DFT results

[DFT (PBEsol)] orthorhombic ZrHfO4 (#65), at 8 GPa: ε_s = 27.5 [expt.: Hf0.5Zr0.5O2 (orthorhombic Pca2_1 (ferroelectric), Pca21): static permittivity 32 (film, 10 nm, 300 K, capacitance-electric field measurement)]
[DFT (PBE)] rhombohedral GaCuOTe (#160), at 2 GPa (remark: doubtful): avg. Fermi velocity v_F = 5.879 10⁵ m/s
[DFT (r2SCAN)] cubic Al2RhLi (#225): electronic density of states near the Fermi level (within about 0.2 eV) = 0.352 states/eV per atom, avg. Fermi velocity v_F = 8.638 10⁵ m/s, Voigt–Reuss–Hill shear modulus = 65.88 GPa, Young's modulus (Voigt–Reuss–Hill average) = 169.1 GPa, c11 = 172.5 GPa, c12 = 108.8 GPa
[LAK] sc As: electronic density of states near the Fermi level (within about 0.2 eV) = 0.386 states/eV per atom, avg. Fermi velocity v_F = 16.80 10⁵ m/s
[DFT (LDA)] monoclinic GaB3N3As (#8), at 2 GPa: cell volume per atom = 11.2 Å³/atom
[rev-vdW-DF2] Pb2BiTaO6 (Pmm2), at 3 GPa: cell volume per atom = 16.1 Å³/atom
[DFT (PBEsol)] trigonal Si2CGe (#156), at 4 GPa: cell volume per atom = 13.8 Å³/atom
[MACE-MPA-0 (machine-learned potential)] rhombohedral AgNaBrI (#160) (remark: without LO-TO splitting): ω_max(Γ) = 134 cm^-1
[PBEsol+U] orthorhombic Ti3ZrO8 (#21), +0.5% uniaxial deformation along [010]: effective mass of electrons = 0.74 m0
[DFT (LDA)] MnCl2 (R-3m), on the lattice of CoCl2: min. optical phonon freq. at Γ (imag. as negative) = 160.5 cm^-1
[PBEsol+D3] trigonal ZnCdS2 (#156): hole eff. mass (directional harmonic avg.) = 0.419 m0
[DFT (LDA)] MnCo2Pd (P4mm): electronic density of states near the Fermi level (within about 0.2 eV) = 0.821 states/eV per atom, avg. Fermi velocity v_F = 2.828 10⁵ m/s, spin polarization near E_F = -43.31 %, largest atomic spin magnetic moment = 3.535 μ_B